Calculated properties

| formula | space group | expt. | functional | result |
|---|---|---|---|---|
| α-Bi2O2(SeO3) | Aem2, No. 39 | - | BLYP | electronic dielectric constant 4.71 |
| Li2GeO3 | Cmc21 | optical gap 6.0 eV | AM05 | computed E_g 3.82 eV |